compound, symmetry, system, theory, result, experiment
V2W, Fmmm, (0 1 0) slab, r2SCAN, surface energy 2.96 J/m2, -
AlGeTaO6, Pbcn, -, r2SCAN, density 7.08 g/cm³; energy above competing phases 23 meV/atom; cohesive energy 6.30 eV/atom, -
CdCl2·H2O, C2/m, -, r2SCAN+rVV10, net magnetic moment 0.00 μB/atom, -
ZnV2O6, Cmce, -, r2SCAN, net magnetic moment 0.00 μB/atom, -
Tl4In3AlS8, Cc, -, r2SCAN+rVV10, volume 26.8 Å³/atom, -
CaGeO3 perovskite, Pnma, -, r2SCAN, volume 10.4 Å³/atom, volume 10.32 Å³/atom (diffraction)
ZrNiSi, F-43m, -, r2SCAN, volume 16.2 Å³/atom, -
CuNi4O5, Pnnm, -, r2SCAN+U, calculated least direct gap 1.74 eV, -
KZr6Se8, P-3, -, r2SCAN, shear modulus 35 GPa; Young's modulus 90 GPa, -
AcNaOTe, P4/nmm, (0 0 1) slab, "HSE06, as a correction to r2SCAN+rVV10", ionisation energy by HSE06 at the most stable face 3.96 eV; electron affinity by HSE06 0.78 eV, -
NiRh2Pt2, I4/mmm, -, r2SCAN, shear modulus 121 GPa; Young's modulus 314 GPa, -
NiIrPt3Cu9Ga2, Pm, -, r2SCAN+rVV10, density 12.81 g/cm³; energy above competing phases 75 meV/atom; cohesive energy 4.81 eV/atom; states at Fermi level 0.35 per eV per atom, -
Ni2Cu4Zn5Ga2, R-3m, (0001) surface, the study of adsorption in HSE06 (starting from r2SCAN's structures), adsorption energy of H by HSE06 -0.35 eV; adsorption energy of CO by HSE06 -1.22 eV; adsorption energy of H less that of CO by HSE06 0.87 eV, -
Ni3Al4O9, P-1, -, r2SCAN, density 4.80 g/cm³; energy above competing phases 35 meV/atom; cohesive energy 5.85 eV/atom, -
As2CdGe, Pna2_1, -, r2SCAN, bulk modulus 61 GPa, As2CdGe (I-42d): bulk modulus 69.7 GPa
Ba3Ga3O14Si2V, P321, -, PBEsol, shear modulus 46 GPa; Young's modulus 120 GPa, -